Formula  Symmetry  System  observed  Theory  Result
TaPCl  Cm  +2% biaxial strain in the (001) plane  -  MS0  DOS within ~0.2 eV of E_F 0.251 states/eV per atom
Co₃Ni₄  I4/mmm, no. 139  -  -  DFT (PBEsol)  average volume per atom 10.3 Å³ per atom
zincblende CdSe  F-43m, no. 216  -  CdSe (P63mc): volume = 28.05 Å³/atom (diffraction)  r2SCAN meta-GGA  average volume per atom 28.9 Å³ per atom
Sc₅SiTe₄  I4/m, no. 87  -  -  PET-OMAD-S (machine-learned potential)  average volume per atom 23.5 Å³ per atom